Simulation summary

We ran LDA on RbKBaSr$_5$ in #38 and found that its formation energy from the elements is 0.12 eV atom⁻¹. We ran PBEsol on boron at the zinc position in kesterite copper zinc germanium selenide (1 in every 4 substituted) and found that its lattice constant a is 5.549 angstrom, its length of lattice vector c is 10.96 angstrom, its mean distance between the dopant and its 4 nearest neighbours is 2.118 angstrom and its change in average atomic volume is -1.964 %. We ran r2SCAN on aluminum at the zinc position in Y$_2$PtZn in #123 (1 in every 8 substituted) and found that its energy of substitution is -0.09 eV. We ran PET-OMat-S (machine-learned potential) on a neutral silicon-on-nickel antisite defect (site 1 of 3) in Ni$_3$IrSi$_4$ in #6 (32-atom supercell, elemental reference states) and found that its energy of formation is 2.02 eV. We ran PBEsol on a (111)-oriented surface of fcc cobalt (8.0 Å thick) and found that its net magnetic moment μ is 1.64 μ_B/atom. We ran LDA on a (010)-oriented surface of Hf$_4$CN in #65 (3.8 Å thick) and found that its density of states within about 0.2 eV of the Fermi energy is 0.940 states/eV per atom. When a (010)-oriented surface of CdZnTe$_2$ in #8 (4.4 Å thick) is calculated with r2SCAN, the mean nearest-neighbour distance is 2.623 angstrom, the distance between the top and bottom atomic planes of the slab is 2.902 angstrom and the shortest interatomic distance is 2.563 angstrom. We ran PBE on a (100)-oriented surface of TiNbB$_2$ in #31 (4.6 Å thick) and found that its WF is 3.92 eV. When HfTiZr2O8 in P-1 is calculated with PBEsol (remark: doubtful), the low-frequency dielectric constant is 97.1. When indium at the aluminum position in aluminum nitride (1 in every 18 substituted) is calculated with revPBE (remark: doubtful: it includes the strain energy of another functional's geometry), the energy of substitution is 3.42 eV. We ran PBE on Ag$_2$GeS$_3$ in #36 and found that its volume per atom is 23.0 Å3/atom. In experiments on it, the volume is 22.06 Å³/atom (diffraction). We ran PBE on a neutral Al vacancy (site 1 of 3) in GaAl3O6 in Cm (30-atom cell) and found that its total magnetization of the cell is 2.999 Bohr magnetons and its largest on-site spin moment is 0.629 Bohr magnetons. When a (010)-oriented surface of ScVB$_2$ in #11 (4.6 Å thick) is calculated with r2SCAN+rVV10, the calculated bandgap energy is 0.00 eV. We ran PBEsol+D3(BJ) on bismuth at the germanium position in GeSiC$_2$ in #187 (1 in every 9 substituted) and found that its total magnetization of the cell is 0.968 Bohr magnetons and its largest on-site spin moment is 0.082 Bohr magnetons. We ran r2SCAN on SnSi$_2$N$_4$ in #11 and found that its direction-averaged hole mass m$_h$ (harmonic mean) is 1.295 m_e. We ran PBE+D3(BJ) on a sheet of CuNi3I8 in C2/m (2 layers) and found that its WF is 5.22 eV. When a sheet of α-MoCl3 in C2/m (1 layer) is calculated with LDA (remark: doubtful), the CBM depth below vacuum is 5.28 eV. We ran PET-OMAD-S (machine-learned potential) on Nb6C5N in P-31m and found that its volume per atom is 10.9 Å3/atom. We ran PBE+D3(BJ) on a (0001)-oriented surface of hexagonal lutetium oxide (11.4 Å thick) and found that its ionization potential (IP) is 6.50 eV. When LaFeSi in #129 is calculated with r2SCAN, the volume per atom is 20.1 Å3/atom. When a (010)-oriented surface of silica in #9 (8.7 Å thick) is calculated with HSE06@PBE, the CBM depth below vacuum is 4.26 eV. Experiment gives SiO2 (amorphous) an electron affinity of 0.9 eV (298 K). When Cu$_2$InAlO$_4$ in #164 is calculated with MACE-MPA-0 (machine-learned potential), the bulk modulus B is 130 GPa. We ran PBE+D3(BJ) on Sb substituting for Se (site 4 of 4) in Td-WSe2 in Pmn21 (6.25% Sb) and found that its lattice constant a is 3.292 angstrom, its lattice parameter b is 5.991 angstrom, its length of lattice vector c is 12.47 angstrom, its mean distance between the dopant and its 3 nearest neighbours is 2.796 angstrom and its change in average atomic volume is -0.185 %. We ran PBE on arsenic at the sulfur position in wurtzite cadmium sulfide (5.56% As-doped, under -0.8% (0001) epitaxial strain) and found that its calculated widest gap in the density of states around E$_F$ is 0.682 eV and its calculated HOMO-LUMO energy gap ΔE$_{HL}$ is 0.000 eV. As measured, undoped CdS (greenockite, P63mc) has a band gap of 2.4 eV. When a neutral Cr-on-Nb antisite (site 2 of 2) in CrNb3S6 in P6322 (40-atom cell, from the pure elements) is calculated with PBEsol, the energy of formation is 2.12 eV. When a neutral C vacancy (next to 3 Hf and 3 Ta) in Hf2Ta3C5 in C2/m (30-atom cell) is calculated with PBEsol, the density of states within about 0.4 eV of the Fermi energy is 0.272 states/eV per atom. When iron at the cobalt position in rutile-type cobalt(II) fluoride (biaxial ε$_∥$ = -1.6% on (001), doping level 1/8) is calculated with HSE06, the calculated widest gap in the density of states around E$_F$ is 3.112 eV, the calculated HOMO-LUMO energy gap ΔE$_{HL}$ is 3.112 eV, the total magnetization of the cell is 25 Bohr magnetons and the largest on-site spin moment is 3.422 Bohr magnetons. We ran rSCAN on a (100)-oriented surface of Li$_2$BaGa$_2$ in #139 (9.9 Å thick) (remark: doubtful: it includes the strain energy of another functional's geometry) and found that its surface energy γ is 0.58 J m⁻². When RbLiSe in P4/nmm is calculated with PBEsol, the calculated widest gap in the density of states around E$_F$ is 2.375 eV and the calculated HOMO-LUMO energy gap ΔE$_{HL}$ is 2.375 eV. We ran HSE06 on a (11$\bar{2}$0)-oriented surface of SnSi$_3$ in #156 (8.0 Å thick hydrogen-passivated film) and found that its CBM depth below vacuum is 2.93 eV. When P substituting for Se in Mg4SeTe3 in P-4m2 (1 in 4) is calculated with PBEsol+D3(BJ), the total magnetization of the cell is 1 Bohr magnetons and the largest on-site spin moment is 0.540 Bohr magnetons. We ran PBEsol on a sheet of VSn$_2$S$_2$Se$_4$ in #12 (2 ML) (remark: doubtful: the cells may differ in a second way, such as a distortion that only some of them made, so their differences needn't come from the stated change) and found that its net magnetic moment μ is 0.10 μ_B/atom.